DFT results

At the vdW-DF2 level, RbFeMo2O8 (space group P-3m1) shows an atomic volume of 18.5 Å^3/atom.

At the r²SCAN+D3 level, hexagonal perovskite Ba5O15Ta4 shows a theoretical VBM–CBM gap of 3.61 eV. Experimentally, it has a band gap of 4.5 eV (powder, diffuse reflectance).

At the rev-vdW-DF2 level, corundum-type V2O3 (space group R-3c) shows an atomic volume of 9.7 Å^3/atom. Experimentally, V2O3 (R-3c) has a volume of 9.88 Å³/atom (diffraction).

According to r2SCAN, RbCaF3 (space group Pm-3m) has a compression modulus of 55 GPa. In experiments on RbCaF3 (Pm-3m), the bulk modulus is 50.33 GPa (cubic perovskite, 298 K, adiabatic, from single-crystal elastic constants, ultrasonic pulse).

According to DD-RSH-CAM with spin-orbit coupling, YAG (Al5O12Y3) (space group Ia-3d, #230) (based on the r2SCAN crystal structure) has a theoretical VBM–CBM gap of 8.09 eV. As measured, it has a band gap of 8.0 eV.

At the HSE06 level, mixed-valence perovskite AuBr3Cs shows an atomic volume of 37.1 Å^3/atom.

At the revTPSS level, hexagonal B4W (space group P6_3/mmc, #194) shows a compression modulus of 311 GPa. As measured, B4W (hexagonal hP10, P63/mmc) has a bulk modulus of 262.5 GPa (single crystal, 295 K, single-crystal X-ray diffraction under pressure to 54 GPa).

At the AM05 level, hexagonal FeGe (space group P6/mmm) shows an atomic volume of 13.7 Å^3/atom. Experiment gives FeGe (P213) a volume of 12.89 Å³/atom (diffraction).